Calculated properties

1. HfZrCN (R3m), S substituting for C, 1 in 7: r²SCAN unit-cell edge length a 3.293 Å, lattice constant c 16.11 Å, average distance from the dopant site to its 6 nearest neighbors 2.492 Å, relative change in volume per atom 2.710 %
2. hexagonal ordered W0.75Mo0.25SSe (P-6m2), point defect Cl_Se (next to 3 Mo), 1 out of 12: PBE+D3(BJ) unit-cell edge length a 3.201 Å, lattice constant c 24.89 Å, average distance from the dopant site to its 3 nearest neighbors 2.478 Å, relative change in volume per atom -0.635 %
3. tetragonal GaP (I-4m2), point defect Se_P, 1-in-16 doping, with +2.4% equibiaxial strain parallel to (001): PBE unit-cell edge length a 3.985 Å, lattice constant c 5.433 Å, average distance from the dopant site to its 4 nearest neighbors 2.580 Å, relative change in volume per atom 0.711 %
4. monoclinic ordered TiSnS3.5Se0.5 (Cm): PBE+D3(BJ) unit-cell edge length a 11.20 Å, unit-cell parameter b 7.085 Å, lattice constant c 6.285 Å, density 4.238 g/cm3, average distance from each atom to its closest neighbor 2.471 Å, β (conventional cell) 91.16 degrees
5. bcc Fe (Im-3m), Ti substituting for Fe, 1 in 32: PBEsol (remark: doubtful) unit-cell edge length a 2.795 Å, average distance from the dopant site to its 8 nearest neighbors 2.456 Å, relative change in volume per atom 1.045 %
6. rhombohedral ordered Sn0.2Si0.8C (R3m), point defect N_C (site 3 of 5), with 20% nitrogen: PBEsol unit-cell edge length a 3.187 Å, lattice constant c 38.52 Å, average distance from the dopant site to its 4 nearest neighbors 1.910 Å, relative change in volume per atom -0.929 %
7. scheelite CaWO4: LDA unit-cell edge length a 5.152 Å, lattice constant c 11.01 Å, density 6.542 g/cm3, average distance from each atom to its closest neighbor 1.884 Å, avg. distance from W to its 4 NNs 1.786 Å [experimental value: a = 5.257, c = 11.372 Å (scheelite), density = 6.1 g/cm³ (scheelite, single crystal)]
8. hexagonal TiPdGe (P-62m): r²SCAN unit-cell edge length a 6.595 Å, lattice constant c 3.721 Å [experimental value: a = 6.603, c = 3.7 Å (293 K, diffraction)]
9. monoclinic Hf3CN2 (C2/m): PBE unit-cell edge length a 10.73 Å, unit-cell parameter b 3.237 Å, lattice constant c 9.146 Å, density 13.31 g/cm3, average distance from each atom to its closest neighbor 2.266 Å, β (conventional cell) 115.3 degrees
10. Al6P3Sb2As (C2): PBE unit-cell edge length a 12.93 Å, unit-cell parameter b 5.770 Å, lattice constant c 8.185 Å, density 3.287 g/cm3, average distance from each atom to its closest neighbor 2.463 Å, β (conventional cell) 108.6 degrees
11. tetragonal Co2HfSi2 (I4/mmm), point defect As_Si, 1 out of 10: PBEsol unit-cell edge length a 3.694 Å, lattice constant c 9.565 Å, average distance from the dopant site to its 5 nearest neighbors 2.283 Å, relative change in volume per atom 0.678 %
12. cubic NiO: PBE (remark: not the ground state) unit-cell edge length a 4.213 Å, density 6.634 g/cm3, average distance from each atom to its closest neighbor 2.107 Å, shortest interatomic contact 2.107 Å [experimental value: a = 4.168 Å (face-centred cubic), density = 6.808 g/cm³ (bunsenite)]
13. orthorhombic SrB4S7 (Pmn21): PBEsol unit-cell edge length a 13.06 Å, unit-cell parameter b 5.458 Å, lattice constant c 5.263 Å
14. monoclinic ordered Hf0.5Zr0.5O2 (P21/m): PBE unit-cell edge length a 6.370 Å, unit-cell parameter b 3.607 Å, lattice constant c 6.373 Å
15. rhombohedral Al6O (R-3m), point defect Cl_O, with 12.5% chlorine: r²SCAN unit-cell edge length a 7.357 Å, lattice constant c 19.16 Å, average distance from the dopant site to its 3 nearest neighbors 2.707 Å, relative change in volume per atom -0.373 %
16. orthorhombic ordered Ta0.5Nb0.5N (Imm2): PBE unit-cell edge length a 2.956 Å, unit-cell parameter b 5.782 Å, lattice constant c 5.119 Å, density 11.46 g/cm3, average distance from each atom to its closest neighbor 2.235 Å, shortest interatomic contact 2.234 Å
17. Bi2InSbTe6, sheet: PBE unit-cell edge length a 4.367 Å, unit-cell parameter b 7.537 Å, thickness d from the bottommost to the topmost atom 7.462 Å
18. VSi3C4 (P3m1), B substituting for C (site 3 of 4), 1 in 16: PBEsol unit-cell edge length a 3.121 Å, lattice constant c 10.20 Å, average distance from the dopant site to its 4 nearest neighbors 1.932 Å, relative change in volume per atom 0.996 %
19. cubic VCoSi (F-43m): r²SCAN unit-cell edge length a 5.381 Å
20. triclinic Ga2Al5As7 (P1), point defect Zn_Ga, 1 out of 4: PBEsol unit-cell edge length a 5.662 Å, unit-cell parameter b 6.949 Å, lattice constant c 8.980 Å, average distance from the dopant site to its 4 nearest neighbors 2.437 Å, relative change in volume per atom -0.217 %
21. rhombohedral ordered PbHf0.5Ti0.5O3 (R3m): PBEsol unit-cell edge length a 5.680 Å, lattice constant c 14.07 Å
22. zinc-blende Si0.5Ge0.5: PBEsol unit-cell edge length a 5.540 Å, density 3.934 g/cm3, average distance from each atom to its closest neighbor 2.399 Å, shortest distance between non-H atoms 2.399 Å
23. tetragonal MnCr2O4 (I41md): PBEsol unit-cell edge length a 5.944 Å, lattice constant c 8.189 Å
24. MgCdTe2 (P3m1), As substituting for Te (site 4 of 6), 1 in 18: r²SCAN unit-cell edge length a 4.570 Å, lattice constant c 22.60 Å, average distance from the dopant site to its 4 nearest neighbors 2.608 Å, relative change in volume per atom -1.303 %
25. AgAl3, slab cut parallel to the (11-20) plane, ca. 10 Å thick: PBEsol unit-cell edge length a 4.951 Å, unit-cell parameter b 9.224 Å, average distance from each atom to its closest neighbor 2.728 Å, thickness d from the bottommost to the topmost atom 8.498 Å
26. rhombohedral ordered Mg0.5Cd0.25Zn0.25O (R3m), point defect Al_Zn, 1 out of 4: PBE unit-cell edge length a 3.089 Å, lattice constant c 31.12 Å, average distance from the dopant site to its 6 nearest neighbors 1.999 Å, relative change in volume per atom -0.179 %
27. rhombohedral MnS (R-3m), point defect Br_S, 1 out of 14: PBE unit-cell edge length a 3.644 Å, lattice constant c 8.900 Å, average distance from the dopant site to its 6 nearest neighbors 2.831 Å, relative change in volume per atom 1.101 %
28. SnGeSe4 (P-3m1): PBE+D3(BJ) unit-cell edge length a 3.735 Å, lattice constant c 11.76 Å
29. ordered Cd0.5Zn0.5S, slab cut parallel to the (11-20) plane, ~8 Å thick, indexed on the ordered crystal's axes: PBEsol unit-cell edge length a 6.518 Å, unit-cell parameter b 6.811 Å, average distance from each atom to its closest neighbor 2.328 Å, thickness d from the bottommost to the topmost atom 6.570 Å
30. rhombohedral GeSi13 (R3m), point defect Ga_Si (site 5 of 13), with 2.56% gallium: PBE unit-cell edge length a 3.886 Å, lattice constant c 66.49 Å, average distance from the dopant site to its 4 nearest neighbors 2.420 Å, relative change in volume per atom 0.333 %
31. wurtzite GaN (P63mc), point defect Al_Ga, 1 out of 18: PBEsol unit-cell edge length a 3.179 Å, lattice constant c 5.178 Å, average distance from the dopant site to its 4 nearest neighbors 1.900 Å, relative change in volume per atom -0.402 %
32. Cd5S4Se (R3m): r²SCAN unit-cell edge length a 4.191 Å, lattice constant c 51.38 Å, density 4.904 g/cm3, average distance from each atom to its closest neighbor 2.554 Å, shortest interatomic contact 2.540 Å